First-principles data

crystal, space group, system, experimental value, method, remark, average volume per atom [Å3/atom]
AgCd, Fd-3m, -, AgCd (Pm-3m): volume 18.46 Å³/atom (diffraction), PET-OMat-S (machine-learned potential), -, 19.5
RuCo3Si8, Cmmm, at 5 GPa, -, PET-OMat-S (machine-learned potential), -, 13.1
wurtzite GaAs, P63mc, -, GaAs (F-43m): volume 22.59 Å³/atom (diffraction), rSCAN, -, 22.9
Fe2PtRu, P4/mmm, -, -, GGA-PBE, not the ground state, 13.7
AlB2-type B2Ta, P6/mmm, -, volume 8.81 Å³/atom (diffraction), GGA-PBE, -, 9.2
CGe2Si2Ta, P3m1, -, -, SevenNet-0 (machine-learned potential), -, 15.5
CoMnSc, Amm2, -2% (100) biaxial strain, -, MACE-MPA-0 (machine-learned potential), -, 13.5
B1 InN, -, -, InN (P63mc): volume 15.39 Å³/atom (diffraction), r2SCAN+rVV10, -, 12.5
Bi3In4Sb, Pmma, "Pmma-ordered, unlike-pair fraction 50%", -, PET-OMAD-S (machine-learned potential), -, 28.7
ordered AlP0.75As0.25, I-42m, -1% (001) biaxial strain, -, rSCAN, -, 20.8
GaIMgSe2, P2/m, -, -, PET-OMat-S+D3(BJ) (machine-learned potential), -, 27.1
Al2MgO6Zr, R32, -, -, rigid-ion Morse (force field), -, 9.5
S3W, P4/ncc, -, -, PBE+D3(BJ), -, 23.4
C7Ge, P-43m, -0.5% (001) biaxial strain, -, GFN1-xTB (tight binding), -, 7.1
delta-NW, -, -, volume 10.23 Å³/atom (diffraction), GGA-PBE, -, 10.3
O8Si3Zr, Fmm2, +3% (100) biaxial strain, -, r²SCAN, -, 21.1
Li2PbSi, P63/mmc, P = 0.5 GPa, -, PW91, -, 22.5
anti-Ruddlesden-Popper Sr4P2O, I4/mmm, +3% biaxial strain in the (001) plane, -, PBE+D3, -, 27.7
Al3O6Sc, Pm, -, -, GGA-PBE, -, 10.7
WReO6, P4/mmm, at 3 GPa, -, LDA, -, 13.1
Cd2MgO4Sn, P3m1, -, -, SevenNet-0 (machine-learned potential), -, 16.4
fcc Al, -, P = 3 GPa, Al (Fm-3m) at ambient pressure: volume 16.41 Å³/atom (diffraction), r²SCAN, -, 15.4
Al5GaP6, P31m, -, -, PET-OMat-S (machine-learned potential), -, 20.9
AuMn2NiSb2, R3m, P = 8 GPa, -, GGA-PBEsol, -, 17.6
AuCd3, Pm-3m, +1.6% biaxial strain in the (001) plane, unstrained AuCd3 (P63cm): volume 20.38 Å³/atom (diffraction), GGA-PBEsol, -, 19.3
InLuPd, P-62m, +2% (0001) biaxial strain, -, GGA-PBEsol, -, 20.5
hcp Rh, -, -, Rh (Fm-3m): volume 13.75 Å³/atom (diffraction), PET-OMAD-S (machine-learned potential), -, 13.5
ordered PbGe0.25Sn0.75, P2, [001] axis strained uniaxially by +1%, -, GGA-PBEsol, -, 36.1
AlO4Ta, P-421m, -, AlO4Ta (C2/m): volume 11.73 Å³/atom (diffraction), GGA-PBEsol, -, 10.6
NaLaTi2O6, I-42m, -, -, SevenNet-l3i5+D3(BJ) (machine-learned potential), -, 11.5
Pt2Mo-type Ni2V, Immm, [010] axis strained uniaxially by -2%, unstrained Ni2V (Immm): volume 11.57 Å³/atom (diffraction), MEAM (force field), doubtful: it relaxed to a cell whose proportions differ from the given one's by over 8%, 12.0
AlH4Tl, I-4m2, -, -, GGA-PBE, -, 15.4